With GGA-PBE, we obtain for Sn<sub>2</sub>ZrHfO<sub>6</sub> (P4/mmm, #123) a volume per atom of 14 Å³ per atom. With DFT-LDA, we obtain for B6N5P (Cm) a volume per atom of 11 Å³ per atom. With PET-OMAD-S (machine-learned potential), we obtain for GdFeO3-type barium zirconium sulfide a volume per atom of 24 Å³ per atom. In experiments on PtGe (Pnma), the volume is 16.08 Å³/atom (diffraction). With MACE-MPA-0 (machine-learned potential), we obtain for MnP-type PtGe (Pnma) a volume per atom of 17 Å³ per atom. With GGA-PBEsol, we obtain for TiCoNiAl (P4mm, #99) a volume per atom of 12 Å³ per atom. With GGA-PBEsol, we obtain for VW<sub>2</sub>CN<sub>2</sub> (Cm, #8) (biaxial ε<sub>∥</sub> = -3%, (010) plane) a volume per atom of 9 Å³ per atom. As measured, LaScO3 (Pnma) has a volume of 13.31 Å³/atom (diffraction). Calculations on lanthanum scandate (Pmm2, #25) with MACE-MPA-0 (machine-learned potential) yield a volume per atom of 15 Å³ per atom. Calculations on NbZrCN (P4/mmm, #123) (under 16 GPa) with PET-OMat-S (machine-learned potential) yield a volume per atom of 11 Å³ per atom. Calculations on Ga6P3As2Sb (Cm) (+1% biaxial strain in the (010) plane) with GGA-PBEsol yield a volume per atom of 23 Å³ per atom. Calculations on Fe<sub>3</sub>Co<sub>2</sub>Pt (P-3m1, #164) with DFT-LDA yield a volume per atom of 11 Å³ per atom. With DFT-LDA, we obtain for IrCo2NiSi8 (P4/mmm) (at 4 GPa) a volume per atom of 13 Å³ per atom. Calculations on HgZnSTe (R3m, #160) (under 2 GPa) with Stillinger-Weber (force field) yield a volume per atom of 26 Å³ per atom. With GGA-PBEsol, we obtain for PtIrSi (F-43m, #216) a volume per atom of 15 Å³ per atom. Calculations on TlMnTiF<sub>7</sub> (Cmcm, #63) with PBE+U yield a volume per atom of 15 Å³ per atom. With SCAN, we obtain for TaWCSi (C2/m, #12) a volume per atom of 13 Å³ per atom. Calculations on Cd<sub>4</sub>SSe<sub>2</sub>Te (P3m1, #156) (biaxial ε<sub>∥</sub> = -2%, (0001) plane) with GGA-PBEsol yield a volume per atom of 28 Å³ per atom. In experiments on Sr3Co2O5Cl2 (I4/mmm), the volume is 15.33 Å³/atom (diffraction). Calculations on Sr<sub>3</sub>Co<sub>2</sub>O<sub>5</sub>Cl<sub>2</sub> (I4/mmm, #139) with MACE-MPA-0 (machine-learned potential) yield a volume per atom of 16 Å³ per atom. Experimentally, Au (Fm-3m) has a volume of 16.96 Å³/atom (diffraction). Calculations on Au (Fm-3m) with GGA-PBEsol yield a volume per atom of 17 Å³ per atom. With GFN1-xTB (tight binding), we obtain for ordered Zr<sub>0.25</sub>Ti<sub>0.75</sub>O<sub>2</sub> (Cm, #8) (biaxial ε<sub>∥</sub> = -2%, (100) plane) a volume per atom of 11 Å³ per atom. Calculations on AlPb<sub>2</sub>TaO<sub>6</sub> (Pmm2, #25) with SevenNet-l3i5 (machine-learned potential) yield a volume per atom of 13 Å³ per atom. Calculations on GaAl<sub>2</sub>N<sub>3</sub> (P3m1, #156) with GGA-PBE yield a volume per atom of 11 Å³ per atom. With r²SCAN, we obtain for ordered Cd<sub>0.5</sub>Zn<sub>0.5</sub>O (P-6m2, #187) a volume per atom of 14 Å³ per atom. With GFN1-xTB (tight binding), we obtain for LiAg<sub>3</sub>Cl<sub>2</sub>Br<sub>2</sub> (P4mm, #99) (-1% strain applied along the [100] axis) a volume per atom of 22 Å³ per atom. Calculations on NiAg (R-3m) with SevenNet-l3i5 (machine-learned potential) yield a volume per atom of 15 Å³ per atom. Calculations on ordered Ga<sub>0.2</sub>Al<sub>0.8</sub>Sb (Imm2, #44) (+2% strain applied along the [010] axis) with PET-MAD-S 1.6 (machine-learned potential) yield a volume per atom of 30 Å³ per atom. With GGA-PBEsol, we obtain for Ba<sub>2</sub>TiSnO<sub>6</sub> (P4/mmm, #123) a volume per atom of 13 Å³ per atom. When unstrained SiC (24-layer polytype, R3m) is measured, the volume is 10.37 Å³/atom (diffraction). With GFN1-xTB (tight binding), we obtain for 4H-silicon carbide (P6<sub>3</sub>mc, #186) (-0.8% strain applied along the [0001] axis) a volume per atom of 11 Å³ per atom. Experiment gives unstrained MoS2 (R3m) a volume of 17.68 Å³/atom (diffraction). Calculations on 3R-MoS2 (R3m) (+1% uniaxial strain along [0001]) with PBE+D3(BJ) yield a volume per atom of 17 Å³ per atom. With PET-OMat-S (machine-learned potential), we obtain for Ta3TiO8 (Immm) (at 20 GPa) a volume per atom of 11 Å³ per atom. With GGA-PBEsol, we obtain for ordered Ge<sub>0.5</sub>Si<sub>0.5</sub>O<sub>2</sub> (P2<sub>1</sub>/c, #14) a volume per atom of 9 Å³ per atom. Calculations on Sb2S2Te (I4/mmm) (at 2 GPa) with PET-OMat-S (machine-learned potential) yield a volume per atom of 25 Å³ per atom. With rev-vdW-DF2, we obtain for WMoSe<sub>2</sub>Te<sub>2</sub> (P-6m2, #187) (biaxial ε<sub>∥</sub> = -1.2%, (0001) plane) a volume per atom of 22 Å³ per atom.